First-principles data

[DFT (LDA)] Ca2Pb3O8 (C2/m): calculated direct band gap = 1.495 eV
[hybrid DFT (HSE06)] Nb4InSnC2 (P-6m2): bulk modulus = 175 GPa
[DFT (r2SCAN)] Mg5Pt6Al (Immm): lattice constant a = 4.182 Å, unit-cell edge length b = 6.994 Å, lattice constant c = 12.48 Å, calculated density = 12.00 g cm⁻³, mean nearest-neighbour (NN) spacing = 2.679 Å
[DFT (PBEsol)] BiNbO4 (Cmc21): volume = 14 Å^3/atom; vs experiment: BiNbO4 (P-1): volume 13.55 Å³/atom (diffraction)
[DFT (r2SCAN)] CaEuFe4Si4 (Cmmm), under biaxial strain of -2% in the (010) plane (remark: doubtful): volume = 15 Å^3/atom
[DFT (LDA)] CdHg3Zn4S8 (P3m1) (remark: doubtful: it includes the strain energy of another functional's geometry): enthalpy of formation = -0.6 eV atom⁻¹
[DFT (r2SCAN)] Ti3VC2P2 (P-3m1): lattice constant a = 3.155 Å, lattice constant c = 22.57 Å, calculated density = 4.790 g cm⁻³, mean nearest-neighbour (NN) spacing = 2.221 Å, shortest V nearest-neighbour distance = 2.116 Å, longest V–X distance (X = first-shell neighbor) = 2.116 Å
[hybrid DFT (HSE06)] Zr3TiC2Sn2 (P3m1): bulk modulus = 141 GPa
[HSE06+D3(BJ)] C26H12Br4GaS14 (P2_1/m), under biaxial strain of -1.6% in the (001) plane: electronic density of states near the Fermi level (within about 0.4 eV) = 0.042 states/eV per atom
[HSE06+D3(BJ)] Cu4HfZrSe6 (Pm), under uniaxial strain of +0.8% in the [010] direction: calculated band-gap energy = 1.2 eV
[DFT (r2SCAN)] η-AuSn4 (Ccce), under uniaxial strain of +3% in the [010] direction (remark: doubtful): E(ε) − E(0) = 3.987 meV per atom
[hybrid DFT (HSE06)] Hf2Nb2WC5 (R3m), under biaxial strain of -0.8% in the (0001) plane: electronic density of states near the Fermi level (within about 0.2 eV) = 0.203 states/eV per atom, E(ε) − E(0) = 2.940 meV per atom, half-trace of the in-plane stress tensor (compression negative) = -5.054 GPa
[SevenNet-l3i5 (machine-learned potential)] TaAg5 (P4/mmm): lowest ω_opt(Γ) (< 0 if imaginary) = 43.56 cm⁻¹
[DFT (LDA)] MgSbF5 (Immm) (remark: doubtful: it includes the strain energy of another functional's geometry): enthalpy of formation = -2.9 eV atom⁻¹
[DFT (PBEsol)] RuCo2Ni2Si10 (R3m), P = 12 GPa: volume = 12 Å^3/atom
[DFT (r2SCAN)] TiCo2B4 (Immm): enthalpy of formation = -0.6 eV atom⁻¹
[hybrid DFT (HSE06)] RbMgCrCl6 (P312): net magnetization = 0.3 μ_B/atom
[DFT (LDA)] InAl2P2Sb (Imm2): calculated direct band gap = 0.596 eV
[SevenNet-0 (machine-learned potential)] Pd3Ni2GeSi4 (Amm2) (remark: doubtful: it relaxed to a cell whose proportions differ from the given one's by over 8%): enthalpy of formation = -0.4 eV atom⁻¹
[r2SCAN+D3(BJ)] SeO2 (P212121): volume = 14 Å^3/atom; vs experiment: SeO2 (P42/mbc): volume 14.65 Å³/atom (173 K, diffraction)
[PET-OMat-S (machine-learned potential)] Sc2RuNi (P4/mmm): volume = 16 Å^3/atom
[hybrid DFT (HSE06)] CoReAs2 (P63/mmc): volume = 14 Å^3/atom
[rev-vdW-DF2] Sn2WMoSe8 (P3m1), at the lattice parameters of Sn2WMoS8: electronic density of states near the Fermi level (within about 0.4 eV) = 0.357 states/eV per atom
[AM05] WNb (R-3m) (remark: doubtful: it includes the strain energy of another functional's geometry): relative energy vs. the Cmme polymorph = 478.5 meV per atom
[DFT (LDA)] ScIn3N4 (Pm-3m): polycrystalline Poisson's ratio ν (Hill average) = 0.261, aggregate compressional wave velocity V_P = 6.762 km s⁻¹, transverse acoustic velocity v_T in polycrystalline form = 3.846 km s⁻¹, Θ_D (elastic) = 556.3 K
[SevenNet-l3i5 (machine-learned potential)] Ti5W3CN3 (Imm2) (remark: without LO-TO splitting): highest optical phonon frequency at Γ = 745 cm⁻¹
[DFT (LDA)] Ba3SSe2 (P-3m1): lowest ω_opt(Γ) (< 0 if imaginary) = 65.56 cm⁻¹
[SOGGA11] C8H6IN (P-1) (remark: doubtful: it includes the strain energy of another functional's geometry): enthalpy of formation = 0.1 eV atom⁻¹
[DFT (r2SCAN)] La6TiNbBi10 (P-31m), under biaxial strain of -0.5% in the (0001) plane: lattice constant a = 9.786 Å, lattice constant c = 6.494 Å, calculated density = 9.447 g cm⁻³, mean nearest-neighbour (NN) spacing = 3.131 Å, shortest Bi nearest-neighbour distance = 2.953 Å, longest Bi–X distance (X = first-shell neighbor) = 3.578 Å
[PET-OMat-S (machine-learned potential)] La2NiLiSn4 (Amm2): lowest ω_opt(Γ) (< 0 if imaginary) = 21.42 cm⁻¹
[PET-OMAD-S (machine-learned potential)] MgLi8 (I4/mmm) (remark: doubtful: it relaxed to a cell whose proportions differ from the given one's by over 8%): Hill-averaged shear modulus G_H = 8.38 GPa, Young's modulus E in the Hill approximation = 21.45 GPa, C11 = 33.28 GPa, C12 = 3.42 GPa, C13 = 13.43 GPa, C33 = 19.30 GPa
[DFT (r2SCAN)] YScTl2Se4 (P2/m): bulk modulus = 45 GPa